{"formula": "orthorhombic HLiNd₂O₃", "sg": "Immm", "xc": "SCAN+rVV10", "largest spin moment on one atom [μB]": 2.631}
{"formula": "orthorhombic Al₂CoO₈Te", "sg": "Cmmm", "case": "(100) facet, thickness t = 9.2 Å", "xc": "hybrid DFT (HSE06)", "largest spin moment on one atom [μB]": 2.533}
{"formula": "Nb2TiVO8", "sg": "Cmmm", "case": "(010) surface, 10.0 Å film", "xc": "hybrid DFT (HSE06)", "largest spin moment on one atom [μB]": 1.847}
{"formula": "monoclinic O₈SrV₃", "sg": "C2/m", "case": "(110) facet, thickness t = 4.7 Å", "xc": "rev-vdW-DF2+SOC", "largest spin moment on one atom [μB]": 0.863, "largest orbital moment on one atom, in size [μB]": 0.050}
{"formula": "monoclinic Ag₂Cr₂S₆Sb", "sg": "C2/m", "case": "(010) facet, thickness t = 16.1 Å", "xc": "DFT (PBEsol)", "largest spin moment on one atom [μB]": 2.513}
{"formula": "trigonal CdCl₆CsV", "sg": "P312", "xc": "TASK", "largest spin moment on one atom [μB]": 2.064}
{"formula": "orthorhombic Mg₂N₄SiSn", "sg": "P222₁", "case": "Vac_{Sn}⁰ defect, periodic cell with 32 atoms", "xc": "DFT (PBEsol)", "largest spin moment on one atom [μB]": 0.688}
{"formula": "monoclinic La₂MnNiO₆", "sg": "P2₁/c", "case": "(010) facet, thickness t = 10.8 Å", "xc": "PBEsol+U", "largest spin moment on one atom [μB]": 2.938}
{"formula": "K2AuCoO4", "sg": "Amm2", "case": "(010) surface, 4.4 Å film", "xc": "HISS", "largest spin moment on one atom [μB]": 1.772}
{"formula": "cubic Be₃Mn₄O₁₂SSi₃", "sg": "P4̄3n", "xc": "HISS", "remark": "not the ground state", "largest spin moment on one atom [μB]": 4.356}
{"formula": "PuOI", "sg": "P4/nmm", "case": "sheet, 2 layers", "xc": "rev-vdW-DF2+SOC", "largest spin moment on one atom [μB]": 4.611, "largest orbital moment on one atom, in size [μB]": 3.007}
{"formula": "delafossite CuO₂Sm", "case": "(112̄0) facet, thickness t = 3.6 Å", "xc": "N12", "largest spin moment on one atom [μB]": 5.135}
{"formula": "tetragonal KNaO₅SmTa", "sg": "P4/nmm", "case": "(100) facet, thickness t = 8.5 Å", "xc": "DFT (PBEsol)", "largest spin moment on one atom [μB]": 4.996}
{"formula": "orthorhombic F₆FeNa₂Zn", "sg": "Amm2", "xc": "DFT (PBEsol)", "largest spin moment on one atom [μB]": 3.642}
{"formula": "trigonal BaCoO₈V₂", "sg": "P3̄", "xc": "r2SCAN+rVV10", "largest spin moment on one atom [μB]": 3.277}
{"formula": "PtNi3O6", "sg": "R3", "xc": "DFT (PBEsol)", "largest spin moment on one atom [μB]": 1.258}
{"formula": "orthorhombic CuO₆Ta₂", "sg": "Imm2", "case": "(100) facet, thickness t = 5.7 Å", "xc": "DFT (r2SCAN)", "largest spin moment on one atom [μB]": 0.638}
{"formula": "Fe₂O₇PV", "case": "(010)-oriented film, thickness ≈ 8 Å, indexed as {11-20} in the underlying hexagonal cell, Se substituted for the outermost O", "xc": "HISS", "largest spin moment on one atom [μB]": 3.487}
{"formula": "KFeF3", "sg": "Pm-3m", "xc": "hybrid DFT (HSE06)", "largest spin moment on one atom [μB]": 3.743, "lab value": "ordered moment = 4.4 μB (perovskite, for Fe, neutron diffraction)"}
{"formula": "Rb2MnI6", "sg": "Fm-3m", "xc": "MS1", "remark": "doubtful: the moment doesn't fit the electron count, so bands are partly filled on this k-mesh", "largest spin moment on one atom [μB]": 3.494}
{"formula": "monoclinic Ag₂CuFeO₄", "sg": "P2/m", "xc": "N12", "remark": "doubtful: the moment doesn't fit the electron count, so bands are partly filled on this k-mesh", "largest spin moment on one atom [μB]": 1.403}
{"formula": "orthorhombic O₅Ta₂", "sg": "Cmmm", "case": "Ru_{Ta} defect, 1 out of 8", "xc": "DFT (PBEsol)", "remark": "doubtful: differences from other cells or methods may come from unequal k-meshes, smearings or other settings", "largest spin moment on one atom [μB]": 1.481}
{"formula": "perovskite CrInO₃", "case": "(100) facet, thickness t = 10.7 Å", "xc": "r2SCAN+rVV10", "remark": "not the ground state", "largest spin moment on one atom [μB]": 2.541}
{"formula": "rhombohedral Ca₃MnNiO₆", "sg": "R3̄c", "xc": "BEEF-vdW", "remark": "not the ground state", "largest spin moment on one atom [μB]": 2.691, "lab value": "ordered moment = 2.2 μB (for Mn, neutron powder diffraction)"}
{"formula": "orthorhombic GeNiO₄Zn", "sg": "Cmcm", "xc": "r2SCAN+rVV10", "remark": "not the ground state", "largest spin moment on one atom [μB]": 1.709}
{"formula": "HMnCl3", "sg": "P-1", "case": "neutral Cl vacancy (site 2 of 3), 30-atom cell", "xc": "rVV10", "remark": "not the ground state; doubtful: this method may have relaxed the cell to another structure than the given one", "largest spin moment on one atom [μB]": 4.395}
{"formula": "triclinic BiO₄Ta", "sg": "P1̄", "case": "Mo_{Bi} defect (site 2 of 2), 1 out of 4", "xc": "DFT (PBEsol)", "remark": "doubtful: differences from other cells or methods may come from unequal k-meshes, smearings or other settings", "largest spin moment on one atom [μB]": 1.737}
{"formula": "trigonal FeIn₁₅Se₁₆", "sg": "P3m1", "xc": "PBEsol+SOC", "remark": "doubtful: the moment doesn't fit the electron count, so bands are partly filled on this k-mesh", "largest spin moment on one atom [μB]": 3.323, "largest orbital moment on one atom, in size [μB]": 0.111}
{"formula": "rhombohedral MgMnO₆PbZn", "sg": "R3", "xc": "DFT (r2SCAN)", "largest spin moment on one atom [μB]": 2.801}
{"formula": "rhombohedral BaF₆Re", "sg": "R3̄m", "case": "(112̄0) facet, thickness t = 11.2 Å", "xc": "DFT (PBEsol)", "largest spin moment on one atom [μB]": 1.687}
{"formula": "hexagonal AlCrLa₃S₇", "sg": "P6₃", "xc": "DFT (r2SCAN)", "largest spin moment on one atom [μB]": 3.550}
{"formula": "perovskite CrO₃Sc", "case": "(001) facet, thickness t = 10.0 Å", "xc": "HISS", "remark": "not the ground state", "largest spin moment on one atom [μB]": 2.583}